DFT results

iron(III) tellurate in P4₂/mnm by r2SCAN+U => volume 10.8 Å3/atom [lab value: volume 10.69 Å³/atom (diffraction)]
InAl₃As₄ in P-43m by r2SCAN meta-GGA => volume 24.1 Å3/atom
C₇H₇N₂NdO₈ in P-1 by r2SCAN+rVV10 => volume 10.0 Å3/atom
Cu₂ZnSn₀.₂₅Ge₀.₇₅S₄ in Pmn2₁, random alloy by r2SCAN meta-GGA => volume 18.9 Å3/atom
O1-nickel(IV) oxide in P-3m1 by r2SCAN+rVV10 => volume 9.6 Å3/atom
Zr₂GaC in R-3m by r2SCAN meta-GGA => volume 16.9 Å3/atom
Er₀.₅Gd₀.₅VO₄ in I4₁/amd, random alloy by r2SCAN meta-GGA => volume 13.3 Å3/atom
Nb₃Si₁.₅Ga₀.₅ in P4/mbm, random alloy by r2SCAN meta-GGA => volume 16.1 Å3/atom